DFT results

When CsI (Fm-3m) is calculated with DFT (LDA), the B0 is 13 GPa. In experiments on CsI (Pm-3m), the bulk modulus is 12.6 GPa (295 K, average of room-temperature measurements in Landolt-Börnstein).

We ran PET-OMAD-S (machine-learned potential) on ordered Li2Se0.75S0.25 (Pm-3m) and found that its B0 is 34 GPa.

We ran DFT-PBE on Rb4ClF3 (Pm-3m) and found that its B0 is 20 GPa.

We ran PET-OMAD-S (machine-learned potential) on SrI2 (strontium diiodide) (Fm-3m) and found that its B0 is 22 GPa.

We ran PET-OMAD-S (machine-learned potential) on antifluorite dicalcium silicide and found that its B0 is 42 GPa.

When spinel dilithium molybdate is calculated with DFT-PBEsol, the B0 is 72 GPa.

When anti-La2O3-type Mg3Sb2 (at 2 GPa) is calculated with DFT-PBEsol, the B0 is 54 GPa. Experimentally, Mg3Sb2 (trigonal CaAl2Si2-type, P-3m1) at ambient pressure has a bulk modulus of 38 GPa (300 K, equation of state fit to powder XRD).

We ran rev-vdW-DF2 on BN (boron nitride) (P-6m2) (started as P-6m2) and found that its B0 is 138 GPa. As measured, BN (cubic, F-43m) has a bulk modulus of 369 GPa.

We ran EAM (force field) on PbAg3 (Pm-3m) and found that its B0 is 78 GPa.

When AlSc2N3 (I4/mmm) (+4.5% uniaxial strain along [001]) is calculated with DFT-PBEsol, the B0 is 189 GPa.

We ran PET-OMAD-S (machine-learned potential) on fluorite-type SrCl2 (Fm-3m) and found that its B0 is 37 GPa. As measured, it has a bulk modulus of 33.5 GPa (fluorite, single crystal, 300 K, adiabatic, Hill average from single-crystal elastic constants, ultrasonic pulse).

We ran DFT-PBEsol on ordered ZnS0.5Se0.5 (P-4m2) (+1.5% biaxial strain in the (001) plane) and found that its B0 is 69 GPa.

We ran DFT-PBEsol on ScGaAlN3 (P3m1) and found that its B0 is 232 GPa.

When Sn4Ni4Ti3Hf (P-43m) is calculated with DFT-PBEsol, the B0 is 138 GPa.

When rock-salt rubidium hydride is calculated with DFT-PBEsol, the B0 is 13 GPa. Measurements on it find a bulk modulus of 10 GPa (powder, high-pressure X-ray diffraction).

We ran DFT-PBE on antifluorite Li2S (Fm-3m) and found that its B0 is 41 GPa. Measurements on it find a bulk modulus of 52 GPa.

We ran DFT-PBEsol on GaSc2N3 (I4/mmm) (-4.5% uniaxial strain along [001]) and found that its B0 is 222 GPa.

When InCl (indium monochloride) (Cmcm) is calculated with PET-OMAD-S (machine-learned potential), the B0 is 22 GPa.

When MoHfN2 (P-6m2) is calculated with PET-OMAD-S (machine-learned potential), the B0 is 285 GPa.

We ran PET-OMAD-S (machine-learned potential) on BAl2As3 (P3m1) and found that its B0 is 79 GPa.

When rock-salt RbF (Fm-3m) is calculated with DFT-PBEsol, the B0 is 29 GPa. In the lab, it shows a bulk modulus of 26.2 GPa (rocksalt, 293 K).

We ran DFT-PBEsol on ordered Hf0.75Ti0.25 (Pm-3m) and found that its B0 is 110 GPa.

When CaScGeH (P-6m2) is calculated with DFT-PBEsol, the B0 is 59 GPa.

We ran DFT-PBE on Ta2ZrB6 (R-3m) and found that its B0 is 283 GPa.